Computed values

| Crystal | Symmetry | Functional | Lattice thermal conductivity κ_a at 300 K from r2SCAN BTE calculations [W/(m·K)] | r2SCAN lattice thermal conductivity κ_L in the b direction at 300 K from the phonon Boltzmann equation [W/(m·K)] | κ_L along c at 300 K (r2SCAN-BTE) [W/(m·K)] | r2SCAN BTE mean free path Λ_50 at 50% thermal conductivity accumulation at 300 K [nm] | Directionally averaged lattice thermal conductivity κ_l at 300 K for a monoisotopic composition (Peierls–Boltzmann equation, r2SCAN) [W/(m·K)] | r2SCAN BTE 4ph share of heat-carrying phonon scattering at T = 300 K [%] | experimental value |
|---|---|---|---|---|---|---|---|---|---|
| monoclinic ordered Ga0.25Al0.75N | Pm | r2SCAN | 123.17 | 174.52 | 130.69 | 518.2 | 148.36 | 1.9 | - |
| monoclinic CoAs2 (cobalt arsenide) | P21/c | r²SCAN+rVV10 | 28.71 | 33.26 | 31.43 | 71.4 | 29.74 | 4.7 | thermal conductivity 11.7 W/(m K) (polycrystal, 300 K, total thermal conductivity) |